compound  space group  system  functional  remark  calculated minimum direct band gap [eV]  measured
indium monoarsenide (InAs)  -  -  PBE0  -  0.839  band gap = 0.35 eV (bulk)
ordered AsGa0.5Al0.5N2  P3m1  -  PBE  doubtful: the gap is so narrow that the bands may be crossed or inverted  0.193  -
cadmium dichloride (CdCl2)  R-3m  (0001) plane strained biaxially by +3%  HSE06@PBE  -  4.550  unstrained CdCl2 (R-3m): band gap = 6.4 eV (single crystal, near-normal-incidence reflectance)
ZnPbO2  P4mm  -  HSE06@PBE  -  1.946  -